Calculated properties

With DFT-PBEsol, we obtain for chromium nickel selenide (CrNiSe₂) (P-3m1, No. 164) (+1.6% uniaxial strain along [1-100]) a mean transverse strain of -0.513 %.
With SevenNet-l3i5 (machine-learned potential), we obtain for indium scandium zinc oxide (InScZnO₄) (R3m, No. 160) (+2% biaxial strain in the (0001) plane, other dimensions held) an energy relative to the unstrained cell of 11.05 meV/atom and a mean in-plane stress, positive in tension of 6.455 GPa.
Calculations on ordered InP₀.₇₅As₀.₂₅ (Amm2, No. 38) (+2% uniaxial strain along [001]) with HSE06@PBE yield a theoretical band gap of 0.97 eV.
Measurements on unstrained NbO3Sr (Pnma) find a volume of 13.07 Å³/atom (diffraction). Calculations on cubic NbO₃Sr (+1.2% biaxial strain in the (001) plane) with DFT-PBE yield a volume of 13.6 Å³/atom.
With GLLB-SC, we obtain for ordered W₀.₅Mo₀.₅S₂ (Cm, No. 8) (remark: doubtful) an electron effective mass of 0.60 m_e.
Calculations on ordered ZrSe₀.₅Te₁.₅ (P3m1, No. 156) (+0.5% biaxial strain in the (0001) plane) with rev-vdW-DF2 yield a strain normal to the (0001) plane of -0.289 %.
Calculations on double perovskite Ba₂MoO₆Zn (-2.25% biaxial strain in the (001) plane, other dimensions held) with DFT-PBEsol yield a mean distance to the nearest neighbour of 2.096 Å, a shortest distance from O to its first shell of neighbours of 1.902 Å and a longest distance from O to its first shell of neighbours of 2.118 Å.
With DFT-PBEsol, we obtain for ordered Zr₀.₅Ti₀.₅Se₂ (I-4m2, No. 119) (-1.5% uniaxial strain along [100]) a density of states within about 0.2 eV of the Fermi level of 0.270 states/eV per atom, an energy relative to the unstrained cell of 3.123 meV/atom and a uniaxial stress, positive in tension of -2.804 GPa.
With TASK, we obtain for Li8SnO6 (R-3) an electron effective mass of 0.72 m_e.
With SevenNet-0+D3(BJ) (machine-learned potential), we obtain for sodium tantalum sulfide (NaTaS₃) (R3c, No. 161) a volume of 21.1 Å³/atom.
Calculations on lead aluminum zirconium oxide (PbAl₂ZrO₆) (R32, No. 155) with r2SCANh yield a theoretical band gap of 3.29 eV.
With SevenNet-l3i5 (machine-learned potential), we obtain for lithium gallium aluminum oxide (Li₂GaAlO₄) (C2/m, No. 12) (+2% biaxial strain in the (001) plane) a volume of 9.0 Å³/atom.
Calculations on ReTe2 (R3m) (at 1.5 GPa) with DFT (LDA) yield a density of states at the Fermi level of 0.887 states/eV per atom and a mean Fermi velocity of 2.284 10⁵ m/s.
Calculations on InB5N3P3 (Amm2) with PBE+D3(BJ) yield a hole mass (harmonic mean over directions) of 0.141 m_e.
With DFT (LDA), we obtain for N₂SiZn (P-6m2, No. 187) (remark: doubtful: it includes the strain energy of another functional's geometry) a formation energy of 0.22 eV/atom.
Calculations on half-Heusler PtSnTi (F-43m, No. 216) (+3% biaxial strain in the (001) plane) with AM05 yield a theoretical smallest direct gap of 1.261 eV.